First-principles data

According to PBEsol, an arsenic-for-phosphorus substitution (As_P) in SrSnP2O8 in C2/m (1 of 6 replaced) has a calculated width of the largest electronic gap close to EF of 3.528 eV and a calculated energy of the lowest unoccupied state relative to the highest occupied state of 3.528 eV. Experimentally, undoped SrSnP2O8 (phase not stated) has an optical gap of 3.76 eV (UV absorption edge, UV-Vis absorption).

At the HSE06 level, YGa6AlN8 in P-42m shows a calculated width of the largest electronic gap close to EF of 3.088 eV and a calculated energy of the lowest unoccupied state relative to the highest occupied state of 3.088 eV.

At the r2SCANh level, a neutral hydrogen interstitial (H_i) in NaLa2FeO6 in R-3 (cell size N_atoms = 30) shows a calculated width of the largest electronic gap close to EF of 0.809 eV, a calculated energy of the lowest unoccupied state relative to the highest occupied state of 0.478 eV, a total spin moment per cell of 8 μ_B and a largest single-site spin moment (m_max) of 2.646 μ_B.

At the HISS level, a cadmium-for-indium substitution (Cd_In) (site 2 of 2) in NaScIn2Cl6 in R3 (1 of 8 replaced) (remark: doubtful) shows a calculated width of the largest electronic gap close to EF of 1.825 eV.

According to DD-PBE0, Mg3ZnO4 in Cm has a calculated width of the largest electronic gap close to EF of 5.764 eV and a calculated energy of the lowest unoccupied state relative to the highest occupied state of 5.764 eV.

According to r2SCAN+D3(BJ), a neutral O interstitial in CaH2ZnSiO5 in Cc (40-atom cell) has a calculated width of the largest electronic gap close to EF of 4.323 eV and a calculated energy of the lowest unoccupied state relative to the highest occupied state of 4.323 eV.

According to PBEsol, a zinc-for-gallium substitution (Zn_Ga) in Ga2Ti2O7 in P21/c (1 of 8 replaced) has a calculated width of the largest electronic gap close to EF of 3.032 eV and a calculated energy of the lowest unoccupied state relative to the highest occupied state of 0.000 eV.

According to r2SCAN, a neutral vacant manganese site (Va_Mn) in FrMnF3 in Pm-3m (cell size N_atoms = 30) has a calculated width of the largest electronic gap close to EF of 1.647 eV and a calculated energy of the lowest unoccupied state relative to the highest occupied state of 0.000 eV.

According to HSE06, a selenium-for-oxygen substitution (Se_O) (4-fold site) in Mg2BiVO6 in Cmcm (1 of 24 replaced) has a calculated width of the largest electronic gap close to EF of 3.803 eV and a calculated energy of the lowest unoccupied state relative to the highest occupied state of 3.803 eV.

At the DD-RSH-CAM level, NaBiZr2O6 in R3 shows a calculated width of the largest electronic gap close to EF of 5.396 eV and a calculated energy of the lowest unoccupied state relative to the highest occupied state of 5.396 eV.

At the HSE06 level, a neutral vacant gallium site (Va_Ga) (next to 4 As) in InGa3PAs3 in Pmm2 (cell size N_atoms = 32) shows a calculated width of the largest electronic gap close to EF of 0.839 eV and a calculated energy of the lowest unoccupied state relative to the highest occupied state of 0.000 eV.

According to LDA, an arsenic-for-selenium substitution (As_Se) in Zn3S2Se in P3m1 (1 of 4 replaced) (remark: doubtful: the moment doesn't fit the electron count, so bands are partly filled on this k-mesh) has a calculated width of the largest electronic gap close to EF of 1.135 eV and a calculated energy of the lowest unoccupied state relative to the highest occupied state of 0.000 eV.

According to HSE06, a neutral vacant lead site (Va_Pb) in InPb2I5 in Fmmm (cell size N_atoms = 32) has a calculated width of the largest electronic gap close to EF of 2.171 eV and a calculated energy of the lowest unoccupied state relative to the highest occupied state of 0.000 eV.

According to PBEsol, Lu substituting for Mg (2-fold site) in MgB7 in C2/m (1 in 8) has a calculated width of the largest electronic gap close to EF of 1.068 eV and a calculated energy of the lowest unoccupied state relative to the highest occupied state of 0.000 eV. In experiments on undoped MgB7 (Imma), the band gap is 1.9 eV (single crystal, UV-vis spectroscopy).

According to HSE06, antiperovskite Sr3SnO in Pm-3m has a calculated width of the largest electronic gap close to EF of 0.218 eV and a calculated energy of the lowest unoccupied state relative to the highest occupied state of 0.218 eV.

According to DD-PBE0, Ga substituting for In in In2Si2O7 in Fd-3m (1 in 8) has a calculated width of the largest electronic gap close to EF of 4.166 eV and a calculated energy of the lowest unoccupied state relative to the highest occupied state of 4.166 eV.